Simulation summary

Task: estimate the r²SCAN result for tetragonal MgS2Zn (I-42d).
Answer: static k value 7.3

Q: What does r²SCAN give for monoclinic Cd2HgSe4Zn (Cm)?
A: The frequency of the lowest Γ-point optical mode (negative values denote imaginary frequencies) is 23.27 1/cm.

Task: estimate the r2SCAN+rVV10 result for monoclinic Bi3SbSe2Te4 (Pm).
Answer: electron effective mass m* 0.10 m0

Q: What does HSE06 give for rhombohedral F6SrV (R-3m) (biaxially strained by -1% in the (11-20) plane)?
A: The cell volume per atom is 12.9 Å3/atom.

Q: What does LDA give for rhombohedral NSnTi2 (R-3m) (at the lattice parameters of Ti2GeN)?
A: The calculated band gap is 0.00 eV.

Task: estimate the r²SCAN result for tetragonal CSi7 (I-42m).
Answer: a-axis length 5.173 Å, lattice parameter c 10.24 Å, density 2.527 g/cm^3, average nearest-neighbor distance 2.096 Å, minimum distance from Si to its nearest neighbors 1.947 Å and longest Si bond length in the first coordination shell 2.397 Å

Q: What does MACE-MPA-0 (machine-learned potential) give for orthorhombic Al4InP3Se3 (Pmm2)?
A: The frequency of the lowest Γ-point optical mode (negative values denote imaginary frequencies) is 36.46 1/cm.

Task: estimate the PBEsol result for Ba2Y2AsP (Imma) (on the lattice of Ba2Sc2AsP).
Answer: density of states within about 0.4 eV of the Fermi energy 0.976 states/eV per atom

Task: estimate the PBEsol result for Zr2CO (R-3m) (at 4 GPa).
Answer: e-ph resistivity at 300 K (I ∥ ab) 11.22 uOhm cm, ρph(300 K) along c 29.03 uOhm cm, electron-phonon coupling parameter 0.448 and electronic MFP λe (T = 300 K) 8.203 nm

Q: What does HSE03 give for tetragonal Ba2O5SiSr (I4/mcm)?
A: The calculated band gap is 4.63 eV.

Q: What does PBEsol give for Pb2SSe (C2/m)?
A: The modulus of rigidity (Hill average) is 31.18 GPa, the E_VRH is 79.01 GPa, the νH is 0.267, the polycrystalline longitudinal sound velocity is 3.486 km s⁻¹ and the polycrystalline transverse sound velocity is 1.966 km s⁻¹.

Q: What does r²SCAN give for rhombohedral In4S3 (R-3m)?
A: The enthalpy of formation is -0.50 eV atom⁻¹.

Task: estimate the PBEsol+D3(BJ) result for tetragonal As2Mg (I4122).
Answer: calculated band gap 0.73 eV

Q: What does PBEsol give for In2Al3As2Sb3 (Imm2)?
A: The calculated minimum vertical band gap is 0.514 eV.

As measured, unstrained Ag2BaSe4Si (tetragonal, I-42m) has a = 7.066, c = 8.233 Å and a density of 5.631 g/cm³ (calculated from X-ray cell).
Task: estimate the HSE06 result for tetragonal Ag2BaSe4Si (I-42m) (biaxially strained by +1.5% in the (001) plane).
Answer: a-axis length 7.205 Å, lattice parameter c 8.252 Å, density 5.404 g/cm^3, average nearest-neighbor distance 2.539 Å, minimum distance from Ba to its nearest neighbors 3.415 Å and longest Ba bond length in the first coordination shell 3.453 Å

Q: What does r²SCAN give for tetragonal AuCa2NRh (P4/mmm)?
A: The density of states within about 0.2 eV of the Fermi energy is 0.370 states/eV per atom, the direction-averaged Drude plasma frequency is 4.955 eV, the intraband plasma frequency ωp (E ∥ ab) is 2.832 eV, the Drude ħω_p (c-axis component) is 7.590 eV, the directionally averaged resistivity–mean free path product is 14.65 10⁻¹⁶ Ω m² and the in-plane ρλ product is 39.70 10⁻¹⁶ Ω m².

Q: What does PBEsol give for BaMgZnGa2 (I-4m2) (+2% uniaxial strain along [110]) (remark: without LO-TO splitting)?
A: The top zone-centre optical mode is 233 1/cm.

Task: estimate the LDA result for monoclinic lithium orthotantalate (C2/m).
Answer: enthalpy of formation -2.73 eV atom⁻¹

Q: What does HSE06 give for monoclinic Cs5Rb3Te4 (Pm) (remark: doubtful: it includes the strain energy of another functional's geometry)?
A: The mixing enthalpy with respect to Pnma Cs2Te and Pnma Rb2Te is -1.573 meV atom⁻¹.

Task: estimate the HSE06 result for Cs2SrHgCl6 (Fm-3m).
Answer: cell volume per atom 33.6 Å3/atom

Q: What does r²SCAN give for tetragonal CsRb2Se4Ta (I-42m)?
A: The enthalpy of formation is -1.33 eV atom⁻¹.

When Ge2N2O (Cmc21) is measured, the volume is 13.68 Å³/atom (diffraction).
Q: What does MS1 give for tetragonal Ge2N2O (I4/mmm)?
A: The cell volume per atom is 13.1 Å3/atom.

Task: estimate the PBEsol result for orthorhombic AlAsGaN (Pmn21).
Answer: density of states within about 0.4 eV of the Fermi energy 0.078 states/eV per atom, modulus of rigidity (Hill average) 59.18 GPa, E_VRH 150.2 GPa, νH 0.269, empirical-model Hv 8.937 GPa and polycrystalline longitudinal sound velocity 6.131 km s⁻¹

Task: estimate the PBEsol result for tetragonal Ba2NPtZn (P4/mmm).
Answer: enthalpy of formation -0.45 eV atom⁻¹